Relaxed structures from a DFT study of Ru on Sn's site in SnO2 (P42/mnm)

They can include metastable forms and reference structures, such as a clean host or a free molecule. Learned potentials proposed many of the starting structures, and made any amorphous part.

A periodic cell (O96RuSn47, charge +1, atomic moments summing to 2.8 μB), relaxed in r2SCAN:
144
Lattice="-9.5187 -9.5187 0 9.5187 -9.5187 0 0 -9.5187 9.6027" pbc="T T T"
O -1.457 -15.729 0
Sn 0.001 -14.272 0
O -3.305 -12.823 0
O 1.458 -12.826 0
O -6.211 -10.976 0
O -1.455 -10.974 0
O 3.307 -10.977 0
Sn -4.754 -9.518 0
Sn 0 -9.519 0
Sn 4.753 -9.519 0
O -8.118 -8.118 0
O -3.307 -8.06 0
O 1.456 -8.063 0
O 6.21 -8.062 0
O -6.235 -6.235 0
O -1.458 -6.212 0
O 3.305 -6.214 0
Sn -4.759 -4.759 0
Sn -0.001 -4.765 0
Sn 4.759 -4.759 0
O -3.284 -3.284 0
O 1.457 -3.308 0
O -1.401 -1.401 0
Ru 0 0 0
O -0.893 -18.146 1.505
O -8.627 -10.411 1.504
Sn 2.374 -16.663 1.604
Sn -2.388 -16.649 1.589
O -3.836 -15.202 1.601
O 0.92 -15.218 1.594
O -5.683 -13.354 1.602
O -0.924 -13.357 1.603
O 3.837 -13.356 1.597
Sn -7.13 -11.907 1.589
Sn -2.38 -11.898 1.6
Sn 2.379 -11.897 1.601
Sn 7.144 -11.893 1.604
O -3.838 -10.443 1.603
O 0.924 -10.443 1.603
O 5.699 -10.438 1.594
O -5.699 -8.599 1.594
O -0.924 -8.594 1.603
O 3.838 -8.595 1.603
Sn -2.379 -7.14 1.601
Sn 2.38 -7.139 1.6
O -3.837 -5.682 1.597
O 0.924 -5.68 1.603
O -0.92 -3.82 1.594
O -1.444 -20.481 3.189
Sn 0 -19.037 3.2
O -3.277 -17.602 3.185
O 1.443 -17.593 3.189
O -1.435 -15.761 3.185
O -6.214 -15.733 3.2
O 3.299 -15.738 3.2
Sn -4.759 -14.278 3.201
Sn 0.004 -14.28 3.2
Sn 4.759 -14.278 3.201
O -8.084 -12.795 3.185
O -3.305 -12.823 3.2
O 1.457 -12.825 3.203
O 6.22 -12.818 3.2
O -6.242 -10.954 3.185
O -1.454 -10.973 3.204
O 3.306 -10.976 3.203
Sn -4.762 -9.515 3.2
Sn 0 -9.519 3.203
Sn 4.762 -9.523 3.2
O -3.306 -8.061 3.203
O 1.455 -8.064 3.203
O -1.457 -6.213 3.203
Sn -0.004 -4.757 3.2
Sn -2.38 -21.417 4.804
O 0.924 -19.961 4.79
O -0.924 -18.113 4.79
O 3.835 -18.112 4.803
Sn -2.379 -16.659 4.798
Sn 2.38 -16.658 4.804
O -3.833 -15.204 4.799
O 0.926 -15.202 4.803
O 5.686 -15.204 4.803
O -5.686 -13.352 4.799
O -0.926 -13.354 4.8
O 3.833 -13.352 4.803
O 8.593 -13.354 4.803
Sn -7.14 -11.897 4.798
Sn -2.38 -11.898 4.799
Sn 2.379 -11.897 4.805
O -3.835 -10.444 4.8
O 0.924 -10.443 4.813
O 5.683 -10.445 4.803
O -0.924 -8.595 4.813
O 3.836 -8.593 4.8
Sn -2.379 -7.14 4.804
Sn 2.38 -7.139 4.798
O 0.926 -5.683 4.8
Sn 0.004 -23.799 6.403
O 1.457 -22.344 6.4
O -1.455 -20.492 6.399
O 3.306 -20.495 6.4
Sn -4.762 -19.033 6.403
Sn 0 -19.037 6.4
Sn 4.761 -19.041 6.403
O -3.306 -17.58 6.4
O 1.454 -17.583 6.399
O 6.242 -17.602 6.418
O 8.083 -15.761 6.418
O -6.22 -15.738 6.403
O -1.457 -15.731 6.4
O 3.305 -15.733 6.402
Sn -4.76 -14.278 6.402
Sn -0.004 -14.276 6.403
Sn 4.759 -14.278 6.402
O -3.299 -12.818 6.403
O 1.435 -12.795 6.418
O 6.214 -12.823 6.402
O -1.444 -10.963 6.413
O 3.277 -10.954 6.418
Sn 0 -9.519 6.403
O 1.444 -8.075 6.413
O 0.92 -24.737 8.009
O -0.924 -22.876 8
O 3.837 -22.874 8.006
Sn -2.38 -21.417 8.003
Sn 2.379 -21.416 8.002
O -3.838 -19.961 8
O 0.925 -19.962 8
O 5.699 -19.957 8.009
O -5.7 -18.118 8.009
O -0.924 -18.113 8
O 3.838 -18.113 8
Sn -7.144 -16.663 7.999
Sn -2.379 -16.659 8.002
Sn 2.38 -16.658 8.003
Sn 7.13 -16.649 8.014
O -3.837 -15.201 8.006
O 0.924 -15.199 8
O 5.683 -15.201 8.001
O 3.836 -13.354 8.001
O -0.92 -13.338 8.009
Sn -2.374 -11.893 7.999
Sn 2.388 -11.907 8.014
O 8.627 -18.145 8.099
O 0.892 -10.41 8.098

A periodic cell (O48RuSn23, charge +2, net moment 2 μB), relaxed in HSE06 with forces of up to 0.10 eV/Å left:
72
Lattice="9.5187 0 0 0 9.5187 0 0 0 9.6027" pbc="T T T"
O 8.641 0.878 1.456
O 0.879 8.641 1.46
O 3.812 0.91 1.588
Sn 2.39 2.389 1.621
Sn 7.115 2.404 1.587
O 0.911 3.811 1.588
O 5.671 3.849 1.594
O 3.849 5.67 1.594
O 8.609 5.708 1.588
Sn 2.405 7.115 1.586
Sn 7.13 7.13 1.621
O 5.709 8.608 1.588
Sn 0.001 0 3.206
Sn 4.761 0 3.194
O 1.439 1.44 3.181
O 6.251 1.436 3.179
O 3.298 3.297 3.208
O 8.084 3.269 3.179
Sn 0.001 4.759 3.194
Sn 4.76 4.76 3.208
O 1.439 6.249 3.179
O 6.223 6.222 3.208
O 3.271 8.081 3.18
O 8.08 8.08 3.181
O 3.84 0.923 4.799
O 8.601 0.919 4.8
Sn 2.376 2.375 4.8
Sn 7.141 2.379 4.799
O 0.924 3.84 4.8
O 5.687 3.833 4.8
O 3.833 5.686 4.8
O 8.597 5.679 4.799
Sn 2.38 7.14 4.8
Sn 7.145 7.144 4.8
O 0.92 8.6 4.8
O 5.68 8.596 4.8
Sn 0.001 0 6.394
Sn 4.76 0 6.405
O 1.44 1.439 6.419
O 6.249 1.438 6.42
O 3.298 3.297 6.392
O 8.082 3.27 6.42
Sn 0.001 4.76 6.405
Sn 4.761 4.759 6.392
O 1.437 6.25 6.42
O 6.223 6.222 6.392
O 3.27 8.082 6.42
O 8.081 8.079 6.419
O 3.812 0.91 8.012
Sn 2.39 2.389 7.979
Sn 7.116 2.404 8.013
O 0.911 3.811 8.012
O 5.671 3.849 8.006
O 3.85 5.67 8.005
O 8.609 5.708 8.012
Sn 2.405 7.115 8.013
Sn 7.13 7.13 7.979
O 5.709 8.609 8.012
O 8.642 0.878 8.14
O 0.879 8.64 8.144
Ru 0.001 0 9.601
Sn 4.76 0 9.601
O 1.356 1.355 9.601
O 6.213 1.465 9.601
O 3.267 3.266 9.601
O 8.055 3.307 9.601
Sn 0.001 4.759 9.601
Sn 4.76 4.759 9.601
O 1.466 6.212 9.601
O 6.253 6.253 9.601
O 3.308 8.054 9.601
O 8.165 8.163 9.601

A periodic cell (O48RuSn23, net moment 2 μB), relaxed in HSE06:
72
Lattice="9.5187 0 0 0 9.5187 0 0 0 9.6027" pbc="T T T"
Ru 0.001 0 0
Sn 4.761 0 -0.001
O 3.827 0.914 1.596
O 8.622 0.897 1.555
Sn 2.363 2.362 1.597
Sn 7.155 2.364 1.59
O 0.915 3.828 1.596
O 5.686 3.835 1.592
O 3.835 5.684 1.592
O 8.605 5.691 1.596
Sn 2.366 7.154 1.589
Sn 7.158 7.157 1.596
O 0.899 8.621 1.556
O 5.693 8.604 1.597
Sn 0.001 -0.001 3.186
Sn 4.76 0 3.196
O 6.23 1.45 3.194
O 1.459 1.46 3.205
O 3.301 3.3 3.192
O 8.071 3.29 3.194
Sn 0.001 4.76 3.197
Sn 4.76 4.759 3.192
O 1.45 6.23 3.194
O 6.22 6.219 3.192
O 3.291 8.069 3.195
O 8.06 8.059 3.205
O 3.849 0.928 4.799
O 8.601 0.918 4.8
Sn 2.388 2.387 4.8
Sn 7.143 2.377 4.8
O 0.93 3.848 4.8
O 5.683 3.838 4.8
O 3.838 5.681 4.8
O 8.59 5.67 4.8
Sn 2.377 7.142 4.801
Sn 7.133 7.133 4.801
O 0.92 8.601 4.799
O 5.672 8.59 4.799
Sn 0.001 0 6.413
Sn 4.761 0 6.403
O 6.23 1.449 6.406
O 1.46 1.459 6.395
O 3.301 3.3 6.408
O 8.071 3.289 6.405
Sn 0.001 4.76 6.404
Sn 4.76 4.76 6.409
O 1.449 6.229 6.405
O 6.219 6.219 6.408
O 3.291 8.07 6.405
O 8.061 8.059 6.395
O 3.828 0.913 8.003
O 8.623 0.897 8.045
Sn 2.364 2.363 8.003
Sn 7.155 2.365 8.01
O 0.916 3.827 8.003
O 5.686 3.834 8.007
O 3.834 5.685 8.007
O 8.605 5.691 8.003
Sn 2.365 7.154 8.009
Sn 7.157 7.156 8.002
O 0.898 8.623 8.045
O 5.693 8.605 8.004
O 1.404 1.404 9.601
O 6.209 1.463 9.601
O 3.281 3.28 9.601
O 8.058 3.311 9.602
Sn 0.001 4.76 9.6
Sn 4.76 4.759 9.6
O 1.463 6.209 9.601
O 6.239 6.239 9.601
O 3.312 8.056 9.6
O 8.117 8.115 9.6

A periodic cell (O48RuSn23, charge -2), relaxed in HSE06:
72
Lattice="9.5187 0 0 0 9.5187 0 0 0 9.6027" pbc="T T T"
O 1.455 1.505 0
O 8.049 3.325 -0.001
Sn 4.761 4.76 0
O 1.474 6.192 0
O 3.843 0.916 1.605
O 8.569 0.913 1.644
Sn 7.173 2.346 1.597
Sn 2.358 2.358 1.582
O 0.921 3.848 1.606
O 5.693 3.828 1.6
O 3.829 5.691 1.601
O 8.598 5.669 1.606
Sn 2.349 7.173 1.596
Sn 7.167 7.165 1.58
O 0.938 8.589 1.645
O 5.676 8.601 1.604
Sn 0.001 0 3.172
Sn 4.761 0 3.2
O 1.468 1.477 3.215
O 6.195 1.472 3.211
O 3.305 3.303 3.189
O 8.055 3.317 3.211
Sn 0.001 4.76 3.2
Sn 4.761 4.76 3.188
O 1.47 6.2 3.211
O 6.217 6.217 3.189
O 3.324 8.049 3.212
O 8.051 8.042 3.217
O 3.841 0.924 4.799
O 8.596 0.922 4.8
Sn 2.389 2.389 4.8
Sn 7.146 2.375 4.799
O 0.927 3.843 4.801
O 5.681 3.843 4.8
O 3.841 5.678 4.8
O 8.595 5.676 4.8
Sn 2.375 7.145 4.8
Sn 7.131 7.129 4.799
O 0.924 8.597 4.8
O 5.679 8.596 4.799
Sn 0 0 6.429
Sn 4.761 0.001 6.399
O 1.476 1.47 6.384
O 6.199 1.471 6.388
O 3.305 3.302 6.411
O 8.052 3.322 6.387
Sn 0.001 4.76 6.399
Sn 4.761 4.76 6.411
O 1.47 6.198 6.388
O 6.216 6.217 6.411
O 3.321 8.05 6.389
O 8.045 8.048 6.383
O 3.841 0.916 7.996
O 8.599 0.947 7.955
Sn 7.175 2.349 8.002
Sn 2.356 2.358 8.018
O 5.693 3.83 8
O 0.924 3.85 7.993
O 3.828 5.69 8
O 8.597 5.667 7.992
Sn 2.346 7.171 8.004
Sn 7.167 7.163 8.018
O 0.915 8.568 7.957
O 5.679 8.603 7.995
Ru 0.006 0.005 9.6
Sn 4.761 0 9.601
O 6.195 1.474 9.6
O 3.317 3.31 9.601
Sn 0.001 4.76 9.601
O 6.205 6.209 9.601
O 3.325 8.047 9.6
O 8.063 8.011 9.6

A periodic cell (O48RuSn23, charge -4), relaxed in HSE06 with forces of up to 0.23 eV/Å left:
72
Lattice="9.5187 0 0 0 9.5187 0 0 0 9.6027" pbc="T T T"
Sn 4.756 0.011 0
Ru 9.515 0.01 0.002
O 1.464 1.496 0
O 6.183 1.484 -0.001
O 3.314 3.321 0
O 8.052 3.333 0
Sn 4.756 4.769 0
Sn 9.515 4.771 0
O 1.461 6.207 0.001
O 6.196 6.219 0.001
O 8.049 8.044 -0.001
O 3.329 8.057 0.002
O 3.834 0.931 1.609
O 8.566 0.932 1.649
Sn 2.349 2.364 1.578
Sn 7.169 2.357 1.596
O 5.696 3.837 1.597
O 0.925 3.857 1.604
O 3.815 5.705 1.603
O 8.587 5.684 1.61
Sn 2.343 7.185 1.597
Sn 7.165 7.18 1.577
O 0.942 8.604 1.645
O 5.68 8.611 1.605
Sn 4.756 0.011 3.199
Sn 9.517 0.008 3.167
O 1.457 1.482 3.217
O 6.19 1.48 3.212
O 3.303 3.309 3.188
O 8.057 3.325 3.21
Sn 4.757 4.769 3.187
Sn 9.515 4.771 3.199
O 1.456 6.214 3.212
O 6.21 6.232 3.186
O 3.322 8.062 3.213
O 8.057 8.055 3.219
O 3.832 0.936 4.804
O 8.589 0.927 4.802
Sn 2.385 2.4 4.801
Sn 7.144 2.384 4.801
O 0.93 3.857 4.799
O 5.685 3.852 4.8
O 3.829 5.69 4.804
O 8.58 5.682 4.804
Sn 7.128 7.141 4.802
Sn 2.37 7.157 4.802
O 0.924 8.613 4.801
O 5.68 8.604 4.799
Sn 4.756 0.011 6.404
Sn 9.514 0.011 6.435
O 1.455 1.484 6.385
O 6.191 1.478 6.39
O 3.302 3.31 6.415
O 8.058 3.325 6.391
Sn 4.755 4.77 6.416
Sn 9.516 4.77 6.404
O 1.456 6.215 6.393
O 6.209 6.232 6.417
O 3.322 8.061 6.392
O 8.056 8.057 6.386
O 3.833 0.932 7.999
O 8.57 0.935 7.959
Sn 2.348 2.364 8.025
Sn 7.169 2.357 8.006
O 5.697 3.837 8
O 0.925 3.857 7.994
O 3.816 5.705 8.006
O 8.586 5.683 7.998
Sn 2.343 7.186 8.008
Sn 7.164 7.178 8.027
O 0.944 8.608 7.955
O 5.679 8.61 7.994

A periodic cell (O48RuSn23, charge -1, net moment 1 μB), relaxed in HSE06 with forces of up to 0.19 eV/Å left:
72
Lattice="9.5187 0 0 0 9.5187 0 0 0 9.6027" pbc="T T T"
O 3.839 0.918 1.599
O 8.607 0.92 1.605
Sn 2.364 2.363 1.589
Sn 7.168 2.361 1.594
O 0.922 3.841 1.599
O 5.694 3.836 1.594
O 3.835 5.691 1.594
O 8.607 5.686 1.599
Sn 2.362 7.166 1.594
Sn 7.165 7.164 1.589
O 0.923 8.606 1.606
O 5.69 8.609 1.599
Sn 0.005 0.004 3.182
Sn 4.764 0.004 3.197
O 1.47 1.471 3.21
O 6.217 1.464 3.202
O 3.308 3.304 3.189
O 8.066 3.309 3.202
Sn 0.005 4.763 3.198
Sn 4.764 4.763 3.187
O 1.462 6.218 3.202
O 6.221 6.222 3.189
O 3.311 8.063 3.202
O 8.058 8.056 3.21
O 3.85 0.93 4.798
O 8.6 0.925 4.799
Sn 2.395 2.394 4.799
Sn 7.146 2.382 4.799
O 5.685 3.845 4.799
O 0.934 3.851 4.798
O 3.843 5.682 4.798
O 8.595 5.676 4.798
Sn 2.382 7.145 4.799
Sn 7.133 7.133 4.799
O 0.928 8.601 4.799
O 5.679 8.596 4.798
Sn 0.004 0.004 6.415
Sn 4.764 0.004 6.399
O 1.469 1.471 6.387
O 6.216 1.464 6.395
O 3.308 3.304 6.408
O 8.067 3.308 6.395
Sn 0.005 4.763 6.399
Sn 4.764 4.763 6.41
O 1.462 6.218 6.396
O 6.221 6.222 6.408
O 3.312 8.063 6.395
O 8.06 8.055 6.387
O 3.839 0.918 7.998
O 8.602 0.919 7.991
Sn 2.364 2.362 8.008
Sn 7.167 2.361 8.002
O 0.921 3.841 7.998
O 5.694 3.836 8.003
O 3.835 5.691 8.003
O 8.607 5.686 7.998
Sn 2.362 7.166 8.003
Sn 7.165 7.164 8.008
O 0.925 8.609 7.992
O 5.689 8.608 7.999
Ru 0.006 0.005 9.599
Sn 4.764 0.004 9.6
O 1.444 1.446 9.6
O 6.207 1.471 9.6
O 3.3 3.297 9.6
O 8.058 3.318 9.599
Sn 0.005 4.763 9.6
Sn 4.764 4.763 9.6
O 1.469 6.209 9.599
O 6.229 6.231 9.6
O 3.321 8.055 9.6
O 8.086 8.082 9.6

A periodic cell (O48RuSn23, charge -2, net moment 2 μB), relaxed in HSE06 with forces of up to 0.18 eV/Å left:
72
Lattice="9.5187 0 0 0 9.5187 0 0 0 9.6027" pbc="T T T"
O 1.464 6.203 -0.001
O 3.835 0.917 1.602
O 8.599 0.916 1.61
Sn 2.358 2.357 1.591
Sn 7.163 2.356 1.594
O 0.919 3.835 1.599
O 5.691 3.83 1.594
O 3.829 5.689 1.597
O 8.602 5.684 1.602
Sn 2.358 7.162 1.595
Sn 7.162 7.162 1.591
O 0.921 8.602 1.609
O 5.686 8.602 1.599
Sn 0.002 0 3.185
Sn 4.76 0 3.2
O 1.462 1.464 3.213
O 6.214 1.457 3.202
O 3.304 3.302 3.19
O 8.065 3.304 3.201
Sn 0.001 4.759 3.2
Sn 4.761 4.759 3.189
O 1.456 6.214 3.202
O 6.217 6.217 3.189
O 3.307 8.062 3.202
O 8.059 8.055 3.213
O 3.845 0.93 4.801
O 8.594 0.924 4.801
Sn 2.391 2.39 4.8
Sn 7.143 2.377 4.799
O 0.932 3.846 4.799
O 5.684 3.838 4.798
O 3.837 5.682 4.801
O 8.588 5.673 4.801
Sn 2.378 7.142 4.8
Sn 7.129 7.128 4.8
O 0.926 8.595 4.8
O 5.675 8.589 4.799
Sn 0.001 0.001 6.415
Sn 4.76 0 6.4
O 1.463 1.463 6.386
O 6.214 1.457 6.397
O 3.304 3.302 6.41
O 8.064 3.305 6.397
Sn 0.001 4.759 6.4
Sn 4.76 4.759 6.41
O 1.456 6.214 6.398
O 6.217 6.217 6.41
O 3.306 8.063 6.398
O 8.058 8.056 6.386
O 3.835 0.917 8.001
O 8.6 0.919 7.99
Sn 2.358 2.357 8.009
Sn 7.163 2.357 8.004
O 0.919 3.835 7.998
O 5.691 3.83 8.003
O 3.829 5.689 8.006
O 8.602 5.684 8.001
Sn 2.357 7.163 8.006
Sn 7.163 7.162 8.009
O 0.919 8.6 7.989
O 5.686 8.602 7.998
Ru 0.001 0 9.6
Sn 4.76 0 9.601
O 1.439 1.44 9.602
O 6.203 1.465 9.6
O 3.295 3.293 9.601
O 8.057 3.315 9.601
Sn 0.001 4.759 9.601
Sn 4.761 4.76 9.601
O 6.226 6.226 9.601
O 3.318 8.054 9.601
O 8.082 8.079 9.602

A periodic cell (O48RuSn23, charge +2), relaxed in HSE06 with forces of up to 0.14 eV/Å left:
72
Lattice="9.5187 0 0 0 9.5187 0 0 0 9.6027" pbc="T T T"
O 8.647 0.872 1.485
O 0.874 8.646 1.489
O 3.805 0.907 1.586
Sn 2.393 2.392 1.631
Sn 7.125 2.395 1.587
O 0.908 3.805 1.586
O 5.673 3.846 1.589
O 3.847 5.672 1.589
O 8.612 5.714 1.586
Sn 2.396 7.124 1.587
Sn 7.128 7.128 1.631
O 5.715 8.612 1.586
Sn 0.001 0 3.208
Sn 4.76 0 3.198
O 1.447 1.448 3.184
O 6.247 1.438 3.18
O 3.302 3.302 3.208
O 8.082 3.272 3.18
Sn 0.001 4.759 3.197
Sn 4.76 4.76 3.205
O 1.44 6.245 3.18
O 6.218 6.218 3.207
O 3.275 8.079 3.18
O 8.072 8.073 3.185
O 3.843 0.927 4.799
O 8.6 0.919 4.8
Sn 2.378 2.378 4.8
Sn 7.14 2.38 4.8
O 0.928 3.842 4.8
O 5.687 3.834 4.8
O 3.834 5.686 4.8
O 8.592 5.677 4.799
Sn 2.381 7.139 4.8
Sn 7.142 7.141 4.8
O 0.921 8.6 4.799
O 5.678 8.592 4.8
Sn 0.001 0 6.392
Sn 4.76 0 6.402
O 1.448 1.447 6.415
O 6.245 1.439 6.419
O 3.303 3.301 6.392
O 8.081 3.274 6.419
Sn 0.001 4.759 6.402
Sn 4.761 4.76 6.394
O 1.438 6.246 6.419
O 6.218 6.217 6.393
O 3.274 8.081 6.419
O 8.074 8.071 6.415
O 3.806 0.907 8.013
Sn 2.393 2.392 7.968
Sn 7.125 2.394 8.012
O 0.908 3.804 8.013
O 5.673 3.846 8.011
O 3.847 5.672 8.01
O 8.613 5.713 8.013
Sn 2.396 7.124 8.012
Sn 7.129 7.128 7.969
O 5.715 8.612 8.013
O 8.647 0.872 8.113
O 0.874 8.646 8.112
Sn 4.76 0 9.601
O 1.314 1.313 9.601
O 6.217 1.46 9.601
O 3.255 3.254 9.601
O 8.06 3.302 9.601
Sn 0.001 4.759 9.602
Sn 4.76 4.76 9.601
O 1.46 6.216 9.601
O 6.265 6.265 9.601
O 3.304 8.059 9.601
O 8.206 8.204 9.601
Ru 0.004 9.517 9.601

A periodic cell (O48RuSn23, charge +1, net moment 1 μB), relaxed in HSE06:
72
Lattice="9.5187 0 0 0 9.5187 0 0 0 9.6027" pbc="T T T"
Ru 0.001 0 -0.001
O 8.634 0.887 1.516
O 0.887 8.631 1.518
O 3.815 0.909 1.591
Sn 2.375 2.374 1.613
Sn 7.139 2.38 1.587
O 0.91 3.815 1.591
O 5.679 3.841 1.59
O 3.841 5.678 1.589
O 8.611 5.704 1.591
Sn 2.382 7.139 1.587
Sn 7.146 7.145 1.613
O 5.706 8.61 1.591
Sn 0.002 -0.001 3.195
Sn 4.76 0 3.197
O 6.239 1.444 3.187
O 1.453 1.452 3.197
O 3.301 3.3 3.198
O 8.076 3.281 3.186
Sn 0.001 4.759 3.197
Sn 4.76 4.759 3.197
O 1.445 6.237 3.186
O 6.22 6.219 3.198
O 3.283 8.074 3.187
O 8.067 8.067 3.197
O 3.846 0.928 4.799
O 8.6 0.919 4.8
Sn 2.384 2.383 4.8
Sn 7.141 2.379 4.8
O 0.929 3.846 4.8
O 5.684 3.836 4.8
O 3.837 5.683 4.8
O 8.592 5.673 4.799
Sn 2.38 7.14 4.8
Sn 7.137 7.136 4.8
O 0.92 8.6 4.8
O 5.674 8.591 4.8
Sn 0.001 0.001 6.404
Sn 4.76 0 6.403
O 6.238 1.444 6.413
O 1.453 1.452 6.403
O 3.301 3.3 6.402
O 8.076 3.281 6.413
Sn 0.001 4.759 6.403
Sn 4.76 4.759 6.402
O 1.444 6.238 6.413
O 6.22 6.219 6.402
O 3.282 8.075 6.413
O 8.068 8.066 6.403
O 3.815 0.908 8.008
Sn 2.375 2.374 7.986
Sn 7.139 2.38 8.012
O 0.91 3.815 8.008
O 5.679 3.841 8.01
O 3.841 5.678 8.01
O 8.611 5.704 8.008
Sn 2.382 7.139 8.012
Sn 7.145 7.144 7.986
O 5.705 8.61 8.009
O 8.633 0.887 8.082
O 0.886 8.632 8.084
Sn 4.76 0 9.601
O 1.357 1.354 9.601
O 6.212 1.462 9.601
O 3.265 3.263 9.601
O 8.058 3.307 9.601
Sn 0.001 4.759 9.601
Sn 4.76 4.759 9.601
O 1.462 6.211 9.601
O 6.256 6.255 9.601
O 3.309 8.057 9.601
O 8.164 8.164 9.601

A periodic cell (O48RuSn23, charge +1, net moment 3 μB), relaxed in HSE06 with forces of up to 0.13 eV/Å left:
72
Lattice="9.5187 0 0 0 9.5187 0 0 0 9.6027" pbc="T T T"
Ru 0.001 0 -0.001
O 8.634 0.885 1.495
O 0.886 8.634 1.496
O 3.825 0.915 1.594
Sn 2.374 2.373 1.602
Sn 7.13 2.389 1.588
O 0.916 3.825 1.594
O 5.678 3.842 1.593
O 3.843 5.677 1.593
O 8.605 5.694 1.594
Sn 2.39 7.13 1.587
Sn 7.147 7.146 1.602
O 5.695 8.604 1.594
Sn 0.001 0 3.2
Sn 4.76 0 3.193
O 1.445 1.445 3.192
O 6.245 1.441 3.186
O 3.297 3.296 3.198
O 8.079 3.275 3.186
Sn 0.001 4.759 3.193
Sn 4.76 4.759 3.196
O 1.442 6.244 3.186
O 6.224 6.223 3.199
O 3.276 8.077 3.186
O 8.075 8.074 3.192
O 3.844 0.924 4.8
O 8.599 0.92 4.8
Sn 2.382 2.381 4.8
Sn 7.141 2.379 4.801
O 0.925 3.843 4.8
O 5.684 3.836 4.8
O 3.837 5.683 4.8
O 8.595 5.676 4.799
Sn 2.38 7.14 4.8
Sn 7.139 7.138 4.8
O 0.921 8.598 4.799
O 5.677 8.595 4.8
Sn 0.001 0 6.399
Sn 4.76 0 6.406
O 1.446 1.444 6.408
O 6.245 1.441 6.414
O 3.297 3.296 6.401
O 8.079 3.275 6.414
Sn 0.001 4.759 6.406
Sn 4.76 4.759 6.403
O 1.442 6.244 6.414
O 6.223 6.222 6.401
O 3.276 8.078 6.414
O 8.076 8.074 6.408
O 3.826 0.915 8.005
Sn 2.374 2.373 7.997
Sn 7.13 2.389 8.011
O 0.915 3.825 8.006
O 5.678 3.842 8.007
O 3.843 5.677 8.007
O 8.605 5.694 8.005
Sn 2.39 7.13 8.011
Sn 7.146 7.146 7.997
O 5.695 8.604 8.006
O 8.635 0.884 8.104
O 0.885 8.634 8.105
Sn 4.76 0 9.602
O 1.399 1.399 9.601
O 6.213 1.464 9.601
O 3.277 3.277 9.601
O 8.055 3.307 9.601
Sn 0.001 4.759 9.602
Sn 4.76 4.759 9.601
O 1.465 6.212 9.601
O 6.243 6.242 9.601
O 3.308 8.055 9.601
O 8.121 8.12 9.601

A periodic cell (O48RuSn23, charge +1, net moment 3 μB), relaxed in DD-RSH-CAM with forces of up to 0.12 eV/Å left:
72
Lattice="9.5187 0 0 0 9.5187 0 0 0 9.6027" pbc="T T T"
O 8.64 0.88 1.491
O 0.881 8.639 1.492
O 3.828 0.913 1.594
Sn 2.373 2.372 1.603
Sn 7.13 2.39 1.586
O 0.914 3.827 1.594
O 5.676 3.844 1.594
O 3.845 5.675 1.594
O 8.606 5.692 1.594
Sn 2.391 7.129 1.586
Sn 7.148 7.147 1.603
O 5.693 8.606 1.594
Sn 0.001 0 3.199
Sn 4.76 0 3.194
O 1.447 1.447 3.192
O 6.247 1.444 3.185
O 3.295 3.293 3.199
O 8.076 3.272 3.185
Sn 0.001 4.759 3.193
Sn 4.76 4.759 3.198
O 1.445 6.247 3.185
O 6.226 6.225 3.199
O 3.273 8.075 3.185
O 8.073 8.072 3.192
O 3.846 0.922 4.8
O 8.603 0.917 4.8
Sn 2.381 2.38 4.8
Sn 7.142 2.378 4.8
O 0.923 3.846 4.8
O 5.682 3.838 4.8
O 3.838 5.681 4.8
O 8.597 5.673 4.8
Sn 2.379 7.141 4.8
Sn 7.139 7.139 4.8
O 0.918 8.602 4.8
O 5.674 8.597 4.8
Sn 0.001 0 6.401
Sn 4.76 0 6.406
O 1.448 1.446 6.408
O 6.247 1.444 6.415
O 3.295 3.293 6.401
O 8.076 3.272 6.415
Sn 0.001 4.759 6.406
Sn 4.76 4.759 6.402
O 1.444 6.247 6.415
O 6.226 6.225 6.401
O 3.273 8.075 6.415
O 8.074 8.072 6.407
O 3.828 0.913 8.006
Sn 2.373 2.372 7.996
Sn 7.13 2.39 8.013
O 0.914 3.827 8.006
O 5.676 3.844 8.006
O 3.845 5.675 8.005
O 8.606 5.691 8.005
Sn 2.391 7.129 8.013
Sn 7.148 7.146 7.996
O 5.693 8.606 8.006
O 8.64 0.879 8.107
O 0.881 8.639 8.108
Ru 0.001 0 9.601
Sn 4.76 0 9.601
O 1.394 1.393 9.601
O 6.215 1.466 9.601
O 3.274 3.273 9.601
O 8.053 3.304 9.601
Sn 0.001 4.759 9.601
Sn 4.76 4.759 9.601
O 1.467 6.214 9.601
O 6.246 6.245 9.601
O 3.306 8.052 9.601
O 8.127 8.126 9.601
